optB88-vdW run on Sn2PtS3Se3 [Cm, monoclinic] finished: volume = 23.7 Å³/atom
GGA-PBE run on Pb3SnTi2O9 [Pmm2, orthorhombic], +3.6% (010) biaxial strain finished: volume = 15.3 Å³/atom
r²SCAN run on Pb2HfTiO6 [Fm-3m, cubic], +2.4% [110] uniaxial strain, lateral dimensions fixed (remark: doubtful) finished: hole mass (harmonic mean over directions) = 0.485 m_e, energy relative to the unstrained cell = 5.636 meV/atom
GGA-PBE run on hcp gold, (11-20) plane strained biaxially by +1.6%, remaining dimensions unchanged finished: mean Fermi velocity = 12.68 10⁵ m/s, mean in-plane stress, positive in tension = 3.790 GPa
PBE0 run on ordered HfS0.5Se1.5 [P-3m1, trigonal], P-3m1 ordered phase, 25% dissimilar pairs finished: theoretical band gap = 1.59 eV [experiment: HfS0.5Se1.5 (alloy, P-3m1): band gap 1.35 eV (300 K, optical absorption edge)]
LDA run on Bi5SbTe9, 2D form finished: electron affinity = 4.82 eV
GGA-PBEsol run on ordered PbSe0.4Te0.6 [C2/m, monoclinic] finished: shortest distance from Te to its first shell of neighbours = 3.164 Å, longest distance from Te to its first shell of neighbours = 3.255 Å
GGA-PBE run on AuAlSb4O12 [P2/m, monoclinic], +0.8% (010) biaxial strain (remark: doubtful) finished: density of states within about 0.4 eV of the Fermi level = 0.102 states/eV per atom